Calculations on O_i[0] in TiInNaF6 [P312, no. 149] (27-atom cell) with RS-DDH yield a calculated largest spacing between adjacent energy levels near the Fermi level of 5.205 eV and a calculated gap between the highest occupied and lowest unoccupied levels of 5.205 eV.
Calculations on CaSe2O5(001) surface [C2/c, no. 15] (5.4 Å film) with HSE06 yield a calculated minimum vertical band gap of 5.267 eV.
With HISS, we obtain for a (010) surface slab of Zr3Fe2Si4 (about 8 Å thick (on the ordered crystal's own axes), with Mn for the outermost Fe) a net spin moment of 0.68 μB/atom.
With MACE-MPA-0 (machine-learned potential), we obtain for Pd3Mo2(001) surface [I4/mmm, no. 139] (9.9 Å film) a surface energy per unit area of 1.45 J/m2.
Calculations on a (0001) film of Ba2NiF6 (about 9 Å thick (on the ordered crystal's own axes), with Pb for the outermost Ba) with rVV10 yield an electron affinity χ of 3.65 eV.
With PBEsol, we obtain for the (010) surface of Ba2AuN2 [C2/c] (4.3 Å film) an electron affinity χ of 1.76 eV.
With r2SCAN, we obtain for the (110) surface of FeCoPd4 [P4/mmm] (7.6 Å film) a net spin moment of 1.15 μB/atom.
With r2SCAN, we obtain for Ni3Si4 [C2/m, no. 12] a volume of 12.5 Å³/atom.
Calculations on GaZn2Ca3 [P-3m1, no. 164] with PBEsol (remark: without LO-TO splitting) yield a highest optical phonon frequency at Γ of 196 cm⁻¹.
Calculations on FeV11(001) surface [Immm, no. 71] (6.2 Å film) with HISS (remark: doubtful: it includes the strain energy of another functional's geometry) yield a surface energy per unit area of 3.01 J/m2.
Calculations on a 2D sheet of NiPtS4 [P2/m, no. 10] (2 layers) with r2SCAN+D3(BJ) yield an electron affinity χ of 5.65 eV.
Calculations on CdK2GeO4(100) surface [I-4, no. 82] (14.7 Å film) with HSE06 yield a calculated minimum vertical band gap of 3.599 eV.
Calculations on I_Br in InSb2O4Br [P4/mmm, no. 123] (1 in 4) with MACE-MPA-0 (machine-learned potential) yield a ΔE_sub of 0.65 eV.
With r2SCAN, we obtain for the (11-20) surface of SnGeSeTe [R3m] (10.5 Å film) a ⟨d_NN⟩ of 2.677 Å, a film thickness measured between the outermost atomic centers of 8.498 Å and a min. internuclear distance of 2.599 Å.
With r2SCAN, we obtain for Sr_V in scheelite-type VLuO4 (1 in 8) a total spin moment m_s of the cell of 3 μB and a maximum local spin moment of 0.511 μB.
With HSE06, we obtain for Rh2Mo(001) surface [Pnma, no. 62] (16.4 Å film) a workfunction of 4.26 eV.
With r2SCAN, we obtain for SrBa2STeSe [Pm, no. 6] (remark: doubtful) a CBM effective mass of 0.41 m_0.
Calculations on AgRb2Cl7(100) surface [C2/m, no. 12] (10.0 Å film) with r2SCAN+rVV10 yield a surface energy per unit area of 0.26 J/m2.
Calculations on a neutral Mn-on-V antisite (site 1 of 2) in Mn2V3O8 [C2/m] (26-atom cell) with r2SCAN (remark: doubtful: the average over energy may be far from the value at the Fermi level itself, and can even change the other way) yield a density of states within about 0.4 eV of the Fermi energy of 0.247 states/eV per atom.
In experiments on ZnSiP2 (I-42d), the band gap is 2.1 eV (chalcopyrite, earlier experiments on single crystals). Calculations on chalcopyrite ZnSiP2 with DD-RSH-CAM yield a calculated largest spacing between adjacent energy levels near the Fermi level of 1.961 eV and a calculated gap between the highest occupied and lowest unoccupied levels of 1.961 eV.
Calculations on InCdCsP2 [C2/m, no. 12] with r2SCAN yield a formation energy of -0.41 eV per atom.
Calculations on V_Ca[0] (site 1 of 3) in Ca5Sr3 [R-3m, no. 166] (32-atom cell, Ca-rich) with HSE06 (remark: doubtful: it includes the strain energy of another functional's geometry) yield a formation enthalpy of 1.23 eV.
With HSE06, we obtain for Y4BSe3 [Cmmm, no. 65] a formation energy of -1.68 eV per atom.
Calculations on CuNb5O6 [P4/mmm, no. 123] (far pair) with r2SCAN yield a density of states within about 0.4 eV of the Fermi energy of 0.283 states/eV per atom.
With OFR2, we obtain for In substituting for Bi in Ti6ZnBi [Pm-3] (1 in 4) a density of states within about 0.4 eV of the Fermi energy of 1.368 states/eV per atom.
With MS0, we obtain for Ag2Ge4As3P3 [P1, no. 1] (remark: doubtful: it includes the strain energy of another functional's geometry) an enthalpy of mixing ΔH_mix from the Cc end members AgGe2P3 and AgGe2As3 of 17.55 meV per atom.
With r2SCAN, we obtain for vanadium at the titanium position in TiHf5N6 [P-6m2, no. 187] (1 in 4) a ΔE_sub of 1.80 eV.
With HISS, we obtain for SnAg2Zr [Fm-3m, no. 225] a calculated E_g of 0.00 eV.
Calculations on Ga3In3S2Te4 [Cm, no. 8] with rVV10 yield a calculated largest spacing between adjacent energy levels near the Fermi level of 0.500 eV and a calculated gap between the highest occupied and lowest unoccupied levels of 0.500 eV.
Calculations on GaFe5Ti4(110) surface [P4/mmm, no. 123] (4.1 Å film) with r2SCAN+rVV10 (remark: doubtful) yield a net spin moment of 0.54 μB/atom.
Calculations on InAlB4N6 [P3m1] with MACE-MPA-0 (machine-learned potential) yield a Voigt–Reuss–Hill shear modulus of 126.3 GPa, an E_Hill of 321.8 GPa, an elastic constant C11 of 438.1 GPa, an elastic constant C12 of 136.6 GPa, an elastic constant C13 of 147.2 GPa and an elastic constant C33 of 395.7 GPa.
With optB88-vdW, we obtain for Rh_Sn (6-fold site) in Sn3Pt2 [P63/mmc, no. 194] (16.7% Rh) a density of states within about 0.4 eV of the Fermi energy of 0.552 states/eV per atom.